Simulation summary

Pb3Si5 (Cm, no. 8)
functional: r²SCAN+rVV10
computed band gap: 0.00 eV

Mo2TaW (P2/m, no. 10)
functional: LDA
computed band gap: 0.00 eV

Ba2O6SnTi (Pmm2, no. 25), uniaxially strained by +1.6% along [001], zero transverse strain
functional: r2SCAN
computed band gap: 2.53 eV

O25P6Si5 (R-3, no. 148)
functional: PBE
computed band gap: 5.61 eV

Hf3Ta3BC5 (Cm), +1.6% biaxial strain in the (001) plane, other dimensions held
functional: PBE
computed band gap: 0.00 eV

Cd3Y (Fm-3m, no. 225), external pressure of 1 GPa
functional: LDA
computed band gap: 0.00 eV

CsO2Sb (C2/c, no. 15)
functional: HSE06@PBE
computed band gap: 3.44 eV

SeTeZn2 (P-4m2, no. 115)
functional: HSE06@PBE
computed band gap: 1.69 eV
experiment: ZnSe0.5Te0.5 (alloy, F-43m): band gap 2.3 eV

indium(III) bromide (R-3, no. 148)
functional: r2SCAN
computed band gap: 3.04 eV

As2In5Sb3 (I-4m2, no. 119)
functional: LAK
computed band gap: 0.00 eV
experiment: InAs0.4Sb0.6 (alloy, F-43m): optical gap 0.1 eV (298 K, approximate composition of gap minimum; may be raised by Moss-Burstein shift, optical absorption)

rubidium chloride (Pm-3m, no. 221), biaxially strained by -1.2% in the (110) plane
functional: HSE06@PBE
computed band gap: 6.48 eV
experiment: unstrained RbCl (NaCl structure, Fm-3m): band gap 8.5 eV

Bi2CaMg2 (P-3m1, no. 164), uniaxially strained by +3% along [0001], zero transverse strain
functional: r2SCAN
computed band gap: 1.04 eV

AsBe2I (P3m1, no. 156)
functional: LDA (VWN)
computed band gap: 1.17 eV

Pb3SeTe2 (P-6m2, no. 187), in the unit cell of Ca3SeTe2
functional: PBEsol
computed band gap: 0.20 eV

GeN2Sn (Ima2, no. 46)
functional: GLLB-SC
computed band gap: 1.30 eV

tetragonal perovskite lead titanate, +0.8% [001] uniaxial strain
functional: PBE0
computed band gap: 3.95 eV

BiGeSbTe4, atomically thin sheet, biaxially strained in plane by -1%
functional: WC
computed band gap: 0.47 eV

SeTeTi, atomically thin sheet
functional: PBE+SOC
computed band gap: 0.00 eV

wurtzite beryllium telluride (P6_3mc, no. 186), +1.5% biaxial (0001) strain at constant perpendicular cell length
functional: GLLB-SC
computed band gap: 3.48 eV
experiment: unstrained BeTe (F-43m): band gap 2.8 eV (indirect)

beryllium chloride (P-3m1, no. 164), -0.8% [1-100] uniaxial strain
functional: HSE06@PBE
computed band gap: 7.13 eV

HfTi3O8 (C222)
functional: PBE
computed band gap: 2.27 eV

LiAsNF (R3m)
functional: PW91
computed band gap: 1.50 eV

fluorite cadmium fluoride
functional: GW (G₀W₀@PBE)
computed band gap: 5.17 eV
experiment: band gap 8.0 eV (cubic fluorite)

Al3GaP4 (P-43m)
functional: revPBE+D3(BJ)
computed band gap: 1.73 eV

FeMnNiPd (Cmmm, no. 65), external pressure of 1.5 GPa
functional: r2SCAN
computed band gap: 0.00 eV

aluminum nitride
functional: HSE06@PBE
computed band gap: 5.38 eV
experiment: band gap 6.2 eV (adamantine, 300 K)

Sc6HgAlC2 (P4/mmm), -0.75% biaxial strain in the (001) plane
functional: PBEsol
computed band gap: 0.00 eV

HNaO4Te (P2_1/c, no. 14)
functional: LAK
computed band gap: 3.13 eV

GaInP2 (P3m1, no. 156)
functional: GW (G₀W₀@PBE)
computed band gap: 1.31 eV
experiment: GaInP2 (alloy, F-43m): band gap 1.9 eV (295 K)

germanium monosulfide, atomically thin sheet
functional: PBE
computed band gap: 1.74 eV

In3Ga3WO12 (R3)
functional: PBEsol
computed band gap: 2.18 eV

CSTl2V (P-6m2, no. 187)
functional: LDA
computed band gap: 0.00 eV